{"formula": "tetragonal ordered Sn0.5Ge0.5O2", "sg": "I-4", "xc": "SevenNet-l3i5 (machine-learned potential)", "average volume per atom [Å3/atom]": 19.9}
{"formula": "tetragonal Rb3RhO4", "sg": "I4/mmm", "case": "-1% strain applied along the [100] axis", "xc": "PBEsol", "average volume per atom [Å3/atom]": 19.2}
{"formula": "monoclinic Nb10Mo", "sg": "C2/m", "case": "at 4 GPa", "xc": "PET-OMat-S (machine-learned potential)", "average volume per atom [Å3/atom]": 17.6}
{"formula": "tetragonal ordered Cd0.5Hg0.5S", "sg": "P4/mmm", "xc": "PBEsol", "average volume per atom [Å3/atom]": 20.1}
{"formula": "W3N", "sg": "P6322", "xc": "MACE-MPA-0 (machine-learned potential)", "average volume per atom [Å3/atom]": 13.6}
{"formula": "CdHg3ZnSe5", "sg": "Imm2", "xc": "PBEsol", "average volume per atom [Å3/atom]": 27.4}
{"formula": "Cs2RbTaS2Se2", "sg": "Fmm2", "xc": "r2SCAN", "average volume per atom [Å3/atom]": 38.1}
{"formula": "rhombohedral Ti2V2C3", "sg": "R-3m", "xc": "PBEsol", "average volume per atom [Å3/atom]": 10.4}
{"formula": "trigonal NbReS3Se", "sg": "P3m1", "xc": "rVV10", "average volume per atom [Å3/atom]": 19.7}
{"formula": "cubic AlN", "sg": "F-43m", "case": "at 3 GPa", "xc": "PBEsol", "average volume per atom [Å3/atom]": 10.4, "measured": "AlN (P63mc) at ambient pressure: volume = 10.43 Å³/atom (diffraction)"}
{"formula": "Ti2Mo2N3", "sg": "I4/mmm", "xc": "SOGGA", "average volume per atom [Å3/atom]": 10.4}
{"formula": "orthorhombic Ca2HfNb3Ir4", "sg": "C222", "case": "at 4 GPa", "xc": "r2SCAN", "average volume per atom [Å3/atom]": 20.4}